Computed values

crystal & symmetry & expt. & functional & result \\
\hline
Cs2 F5 Sm1 & #62 & - & hybrid DFT (HSE06) & HSE06 maximum zone-center phonon frequency without the non-analytical term correction 425 cm⁻¹; HSE06 Raman efficiency of the most intense line above 50 cm⁻¹ 6.1 10⁻⁹ per cm and steradian; total Raman scattering efficiency above 50 cm⁻¹ (HSE06, LO modes excluded) 37.5 10⁻⁹ per cm and steradian; fraction of the total integrated Raman intensity in the strongest peak (HSE06) 16 %; ω of the strongest Raman mode in HSE06 406 cm⁻¹ \\
rock-salt cadmium sulphide & #225 & CdS (F-43m): highest zone-centre phonon 246 cm⁻¹ (film, 4.1 nm, 100 K, in situ resonant Raman) & HSE06+D3 & HSE06 maximum zone-center phonon frequency without the non-analytical term correction 155 cm⁻¹; HSE06 Raman efficiency of the most intense line above 50 cm⁻¹ 0.0 10⁻⁹ per cm and steradian; total Raman scattering efficiency above 50 cm⁻¹ (HSE06, LO modes excluded) 0.0 10⁻⁹ per cm and steradian \\